Computed values

| formula | symmetry | case | functional | remark | result | measured |
|---|---|---|---|---|---|---|
| K4SnPbSe2Te2 | Pm | - | DFT (PBEsol) | - | harmonic mean of the directional hole effective masses 0.499 m₀; ΔE_mix vs. P21/m K2PbSeTe and P21/m K2SnSeTe 0.429 meV atom⁻¹ | - |
| BaNi2Ga2 | I4/mmm | neutral Ni vacancy, 25-atom cell, from the pure elements | PET-OMat-S (machine-learned potential) | - | E_form 0.2 eV | - |
| Mn3WO6 | #148 | neutral native O interstitial (O_i), 40-atom supercell | r²SCAN+rVV10 | not the ground state | total spin magnetic moment of the cell 58 Bohr magnetons; max. atomic spin moment ms 4.335 Bohr magnetons | - |
| Ba2Zn2O2SeTe(11-20) slab | #156 | 10.5 Å thin film | DFT (r2SCAN) | - | γ_surf 0.4 J/m2 | - |
| cubic ReO3 | Pm-3m | H substituting for O, 1 in 24 | MACE-MPA-0 (machine-learned potential) | - | substitution energy 3.0 eV | - |
| Zr4GaSi | #97 | - | PET-MAD-S 1.6 (machine-learned potential) | - | modulus of rigidity (Hill average) 63.37 GPa; Hill Young's modulus EH 155.8 GPa; C11 171.3 GPa; C12 56.83 GPa; C13 62.19 GPa; C33 158.2 GPa | - |
| Ag2CuSiS4 | #82 | neutral missing Ag atom (V_Ag) (site 1 of 2), 32-atom supercell | HISS | doubtful: the average over energy may be far from the value at the Fermi level itself, and can even change the other way | average DOS within approximately ±0.4 eV of the Fermi level 0.515 states/eV per atom | - |
| MoCoNi2Si5(0 1 0) slab | #44 | 5.7 Å thin film | DFT (PBEsol) | - | computed Eg 0.0 eV | - |
| CuAgMnSiS4 | #82 | - | WC | doubtful: it includes the strain energy of another functional's geometry | ΔE_mix vs. I-42m Cu2MnSiS4 and I-42m Ag2MnSiS4 4.918 meV atom⁻¹ | - |
| NbW6Mo5(0 0 1) slab | #71 | 20.1 Å thin film | HISS | doubtful | average DOS within approximately ±0.2 eV of the Fermi level 0.453 states/eV per atom | - |
| Rb4KF5(1 1 0) slab | #87 | 12.4 Å thin film | SCAN+rVV10 | - | electron affinity χ 0.4 eV | - |
| zircon-type SmCrO4 | - | - | DFT (r2SCAN) | - | mean atomic volume 14 Å3/atom | volume 13.92 Å³/atom (diffraction) |